Simulation summary

At the r2SCAN level, the point defect P$_{As}^{0}$ in orthorhombic In$_2$AlGaP$_3$As (space group Amm2) (32-atom supercell, elemental reference states) shows a defect formation energy of -0.14 eV.
According to rev-vdW-DF2, the (001) surface plane of orthorhombic ZrPtSi (space group Pnma) (slab thickness = 11.3 Å) has a vacuum work function of 4.15 eV.
At the PBE+D3(BJ) level, 2H-tungsten(IV) selenide (space group P6$_3$/mmc) (ε$_{biaxial}$ = +1%, strain plane (0001)) shows a lattice parameter along the a axis of 3.310 Å and a unit cell dimension c of 12.73 Å. As measured, unstrained WSe2 (hexagonal, P63/mmc) has a = 3.28, c = 12.98 Å.
At the rev-vdW-DF2 level, monoclinic CoC$_2$N$_2$S$_2$ (space group C2/m) shows an average interlayer distance d of 5.663 Å.
According to PBE, Si substituting for As in Cu3AsS4 (space group Pmn21) (1 in 4) has a lattice parameter along the a axis of 7.432 Å, a b lattice parameter of 6.470 Å, a unit cell dimension c of 6.192 Å, an average distance from the dopant site to its 4 nearest neighbors of 2.174 Å and a relative change in volume per atom of -1.265 %.
At the PBEsol level, the (11-20) surface plane of trigonal Ga$_2$NAs (space group P3m1) (slab thickness = 7.2 Å) shows a VBM depth below vacuum of 4.97 eV.
According to PBEsol, the point defect Bi$_{Pb}$ in orthorhombic ScPb$_2$TaO$_6$ (space group Pmm2) (1-in-8 replacement) has a lattice parameter along the a axis of 4.051 Å, a b lattice parameter of 8.162 Å, a unit cell dimension c of 4.083 Å, an average distance from the dopant site to its 6 nearest neighbors of 2.497 Å and a relative change in volume per atom of -0.297 %.
At the PET-OMat-S (machine-learned potential) level, monoclinic Co$_2$Al$_5$ (space group C2/m) shows a volume of 13.8 Å^3/atom. As measured, Co2Al5 (P63/mmc) has a volume of 13.67 Å³/atom (diffraction).
According to r2SCAN, the (100) surface plane of orthorhombic V$_2$RhCoGe$_2$ (space group Pmn2$_1$) (slab thickness = 5.6 Å) has a vacuum work function of 4.61 eV.
According to MS2, the point defect Vac$_{Se}^{0}$ in hexagonal VMoS$_2$Se$_2$ (space group P-6m2) (periodic cell with 24 atoms) has an electronic density of states near the Fermi level (within about 0.4 eV) of 0.217 states/eV per atom, a spin polarisation of the electronic states near the Fermi level of -7.19 %, a total spin moment m$_s$ of the cell of 0.506 μB and a maximum atom-resolved spin moment of 0.305 μB.
At the r2SCAN level, the point defect Co$_{Fe}^{0}$ (site 4 of 4) in orthorhombic MnFe$_6$Co (space group Amm2) (periodic cell with 32 atoms) shows an electronic density of states near the Fermi level (within about 0.4 eV) of 0.734 states/eV per atom, a spin polarisation of the electronic states near the Fermi level of -0.05 %, a total spin moment m$_s$ of the cell of 74.99 μB and a maximum atom-resolved spin moment of 2.712 μB.
According to LDA, the point defect Mo$_{V}$ in a sheet of vanadium(IV) fluoride (1-in-4 replacement) has a total spin moment m$_s$ of the cell of 3 μB and a maximum atom-resolved spin moment of 0.981 μB.
According to PBEsol, a neutral Se-on-Pb antisite in rock-salt PbSe (space group Fm-3m) (32-atom cell, Pb-rich) (remark: doubtful) has a defect formation energy of 3.68 eV.
According to WC, monoclinic SnGeSi$_4$O$_{12}$ (space group C2) has a formation energy per atom of -2.26 eV atom⁻¹.
According to PBEsol, trigonal La$_2$NbCrGe$_6$ (space group P-3m1) has a polycrystalline P-wave velocity of 5.208 km s⁻¹, a S-wave velocity of the polycrystalline material of 3.074 km s⁻¹ and a Debye temperature from elastic constants of 374.9 K.
At the EAM (force field) level, Co5Pd2 (space group R-3m) shows a second-order elastic constant C$_{44}$ of 53.83 GPa and a ν$_H$ of 0.348.
At the LDA level, the (110) surface of PtNiSi2 (space group Pmc21) (8.8 Å film) shows a mean NN distance of 2.278 Å, a film thickness measured between the outermost atomic centers of 7.606 Å and a closest atom–atom distance of 2.206 Å.
According to PBEsol, cubic BaSrHfTiO$_6$ (space group F-43m) (remark: doubtful) has a reciprocal of the direction-averaged inverse hole effective mass of 1.180 m₀.
At the PBEsol level, the (11-20) surface plane of trigonal Sn$_2$GeSTe$_2$ (space group P3m1) (slab thickness = 4.2 Å) shows a VBM depth below vacuum of 4.80 eV.
According to HSE06, orthorhombic YAgTi$_2$O$_6$ (space group Pmn2$_1$) has a calculated band gap of 2.84 eV.
At the r2SCAN level, the (11-20) surface of MgCd3S2Te2 (space group R3m) (4.3 Å film) shows an electron affinity (EA) of 3.33 eV.
According to HSE06@PBE, the (001) surface of C (space group Ia-3) (6.7 Å film, hydrogen-capped) has a calculated direct band gap of 3.376 eV. In experiments on bulk C (diamond, Fd-3m), the smallest direct gap is 7.02 eV (single crystal, 295 K, reflectance).
According to PBE, the (110) surface plane of chalcopyrite-type zinc silicon diphosphide (slab thickness = 9.5 Å) has an electron affinity (EA) of 4.57 eV.
According to PBEsol, the (010) surface plane of orthorhombic ordered Sn$_{0.5}$Si$_{0.5}$O$_2$ (space group Cmmm) (slab thickness = 12.9 Å) has a mean NN distance of 1.847 Å, a film thickness measured between the outermost atomic centers of 12.11 Å and a closest atom–atom distance of 1.746 Å.
At the PBEsol+D3 level, the (100) surface plane of tetragonal ordered Ga$_{0.5}$Al$_{0.5}$P (space group P-4m2) (slab thickness = 17.5 Å) shows a VBM depth below vacuum of 5.52 eV.
According to PBE, orthorhombic PbGeCl$_4$ (space group Pmn2$_1$) has a reciprocal of the direction-averaged inverse hole effective mass of 2.326 m₀ and a maximum zone-centre vibrational frequency of the computational cell of 264.6 cm^-1.
At the PET-OMAD-S (machine-learned potential) level, the (010) surface plane of orthorhombic HfWO$_4$ (space group Cmmm) (slab thickness = 14.0 Å) shows a surface energy of 1.03 J m-2.
According to PET-OMat-S (machine-learned potential), LiS (space group P-62m) has a volume of 16.8 Å^3/atom.
At the r2SCAN level, the (001) surface of rock-salt YN (space group Fm-3m) (12.3 Å film) shows a mean NN distance of 2.375 Å, a film thickness measured between the outermost atomic centers of 9.675 Å and a closest atom–atom distance of 2.343 Å.
According to r2SCAN, the point defect V$_{La}^{0}$ in trigonal MgLaGa (space group P31m) (periodic cell with 27 atoms) has a mean radial shift ⟨Δr⟩ of the defect's first neighbours (negative if inward) of -0.021 Å and a maximum host-atom displacement of 0.154 Å.
According to PW91, the (100) surface plane of tetragonal potassium chloroaurate (space group I4/mcm) (slab thickness = 7.1 Å) has a calculated band gap of 1.45 eV.
At the vdW-DF2 level, the point defect Sb$_{S}$ (next to 3 Mo) in hexagonal MoVS$_4$ (space group P-6m2) (1-in-16 replacement) shows an electronic density of states near the Fermi level (within about 0.4 eV) of 0.464 states/eV per atom, a spin polarisation of the electronic states near the Fermi level of -16.87 %, a total spin moment m$_s$ of the cell of 2.263 μB and a maximum atom-resolved spin moment of 0.632 μB.